First-principles data

## ZnCdSi₂P₄ (I4̄, No. 82)
DFT (LDA) results
volume per atom: 19.4 Å3/atom

## AuFeF₆ (R3̄, No. 148), -1.6% biaxial strain parallel to (101̄0)
DFT-r2SCAN results
volume per atom: 13.4 Å3/atom

## HfSc₂SrO₆ (P3̄m1, No. 164)
vdW-DF-cx results
volume per atom: 13.5 Å3/atom

## ordered Si₀.₅Ge₀.₅ (P6̄m2, No. 187), under 6 GPa pressure
DFT-HSE06 results
volume per atom: 20.0 Å3/atom

## AlB₂P₂As (Imm2, No. 44), under 7.5 GPa pressure
DFT-PBEsol results
volume per atom: 14.1 Å3/atom

## Zn₂Cd₄Se₅Te (Cm, No. 8)
DFT-HSE06 results
volume per atom: 28.0 Å3/atom

## SrMgPdGe2 (F222)
r2SCAN+rVV10 results
volume per atom: 20.5 Å3/atom

## Al₆Ti₂Y (P6/mmm, No. 191)
MACE-MPA-0 (machine-learned potential) results
volume per atom: 17.4 Å3/atom

## TlSbTeO₆ (P312, No. 149)
DFT-r2SCAN results
volume per atom: 16.7 Å3/atom

## CdNa₂Br₄ (Cmmm, No. 65)
PBEsol+D3(BJ) results
volume per atom: 26.8 Å3/atom

## LuMgNO (P4/mmm, No. 123)
PET-OMAD-S (machine-learned potential) results
volume per atom: 11.6 Å3/atom

## InSc₂N₃ (Immm, No. 71), under 15 GPa pressure
PET-OMat-S (machine-learned potential) results
volume per atom: 11.2 Å3/atom

## Pt₃RhHf₂ (P4mm, No. 99)
HISS results
volume per atom: 16.8 Å3/atom

## AlB₅P₅As (Pm, No. 6)
DFT-PBEsol results
volume per atom: 13.2 Å3/atom

## AuK₃O (Pm3̄m, No. 221)
DFT (LDA) results
volume per atom: 26.0 Å3/atom
observed: volume 28.78 Å³/atom (diffraction)

## Zr4In2BN (P-3m1)
r2SCAN+rVV10 results
volume per atom: 18.5 Å3/atom

## InAl3AsBi3 (Amm2)
HISS results
volume per atom: 30.4 Å3/atom

## W₂TaN₃ (P31m, No. 157)
DFT-HSE06 results
volume per atom: 12.0 Å3/atom

## BiAu₂In (P1, No. 1)
DFT-r2SCAN results
volume per atom: 23.0 Å3/atom

## TlBi₂O₄F (C2/m, No. 12)
r2SCAN+D3(BJ) results
volume per atom: 14.5 Å3/atom

## AuSiP2 (P-4m2)
DFT-r2SCAN results
volume per atom: 19.5 Å3/atom

## In₂RhIr (P4/mmm, No. 123)
DFT (LDA) results
volume per atom: 16.2 Å3/atom

## ordered ZnTe₀.₇₅Se₀.₂₅ (Amm2, No. 38)
r2SCAN+D3(BJ)-ATM results
volume per atom: 28.1 Å3/atom

## B2 AlRu (Pm3̄m, No. 221), [111] axis strained uniaxially by -1.5%
vdW-DF-cx results
volume per atom: 13.2 Å3/atom
observed: unstrained AlRu (Pm-3m): volume 13.39 Å³/atom (diffraction)